DFT results

* C15 ZrW2, +1% biaxial strain parallel to (110): r2SCAN resistivity ρ at 300 K 11.7 μΩ-cm
* B3 AlP: PET-OMat-S (machine-learned potential) volume 20.9 Å^3/atom
* Rb in Im-3m, -0.8% biaxial strain in the (001) plane: LDA (remark: doubtful: the k-mesh, or the interpolation on it, may be too coarse) elastic strain energy -0.423 meV/atom, avg. in-plane stress (+ = tension) 0.044 GPa
* RbLuTe2 in #166: PBEsol theoretical density 6.136 g/cc, mean distance to the closest neighbouring atom 3.165 Å, lattice parameter along the a axis 4.379 Å, c 25.20 Å, average nearest-neighbor distance at the 3-coordinate Te site 3.026 Å
* BeZnSeTe in R3m, +1% uniaxial strain along [0001]: PBEsol ⟨ε⊥⟩ -0.283 %
* Pd3Pb in #221: PBEsol bulk modulus B0 161 GPa
* fluorite-type LaH2 in Fm-3m, -0.5% biaxial strain in the (001) plane: PBEsol theoretical density 5.367 g/cc, mean distance to the closest neighbouring atom 2.419 Å, minimum first-shell distance around H 2.419 Å, distance from hydrogen to the furthest atom in its first coordination sphere 2.419 Å, strain perpendicular to the (001) plane 0.575 %; vs expt.: unstrained LaH2 (fcc, Fm-3m): density 5.14 g/cm³
* diamond (C), under an applied pressure of 12 GPa: GLLB-SC theoretical band gap 5.46 eV; vs expt.: C (diamond, Fd-3m) at ambient pressure: band gap 5.47 eV
* ZnSiN2 in #160, +1.5% biaxial strain in (0001), no Poisson relaxation: HSE06@PBE theoretical band gap 2.00 eV
* Hf3SiN4 in #221: PBEsol lowest Γ-point phonon frequency excluding acoustic modes (imaginary reported as negative) -393.0 cm^-1
* ZrSiC2 in R3m: PBE volume 13.5 Å^3/atom
* β-SiC, +4.5% biaxial strain in (110), no Poisson relaxation: HSE06@PBE theoretical minimum direct band gap 5.154 eV; vs expt.: unstrained SiC (cubic, F-43m): smallest direct gap 6.0 eV (300 K)
* Ca2ZnN2 in I4/mmm: PBEsol volume 15.7 Å^3/atom; vs expt.: volume 16.26 Å³/atom (diffraction)
* NbHfCN in #123: r2SCAN bulk modulus B0 292 GPa
* Nb2Mo3 in #166: BLYP ΔHf -0.11 eV per atom
* GePbC2 in #115: HSE06@PBE theoretical minimum direct band gap 1.170 eV